Simulation summary

formula, symmetry, system, functional, result, observed
Ba2ScNbO6, P4/mmm, -, PBE, lattice constant a 4.141 Å; lattice constant c 8.370 Å; density 5.884 g/cm³; mean distance to the nearest neighbour 2.187 Å; mean distance from Ba to its 12 nearest neighbours 2.945 Å, -
ordered Mg0.8Zn0.2O, Immm, "fluorine substituting for oxygen (site 1 of 3), 1 in 25", PBEsol, lattice constant a 3.009 Å; lattice constant b 4.234 Å; lattice constant c 15.08 Å; mean distance from the doped site to its 6 nearest neighbours 2.244 Å; change in volume per atom 1.883 %, -
chalcopyrite ZnSnAs2, I-42d, -, r2SCAN, lattice constant a 5.864 Å; lattice constant c 11.77 Å; density 5.481 g/cm³; mean distance to the nearest neighbour 2.505 Å; mean distance from As to its 4 nearest neighbours 2.544 Å, "a = 5.852 Å, density 5.53 g/cm³ (chalcopyrite, pycnometric)"
LiIn3, Pm-3m, -, r2SCAN, lattice constant a 4.511 Å, -
TiO2, -, "(001)-oriented film, about 14 Å thick", PBEsol, lattice constant a 3.719 Å; lattice constant b 5.911 Å; mean distance to the nearest neighbour 1.833 Å; height between the outermost atoms 12.23 Å, -
rutile GeO2, P4_2/mnm, -, PBE, lattice constant a 4.486 Å; lattice constant c 2.908 Å, "a = 4.395, c = 2.86 Å (X-ray diffraction)"
Rb2Mg2SbBi, P4mm, -, PBE, lattice constant a 4.973 Å; lattice constant c 8.706 Å, -
ScAl2P3, P-6m2, -, PBEsol, lattice constant a 3.595 Å; lattice constant c 8.969 Å; density 3.173 g/cm³; mean distance to the nearest neighbour 2.528 Å; shortest distance between two atoms 2.495 Å, -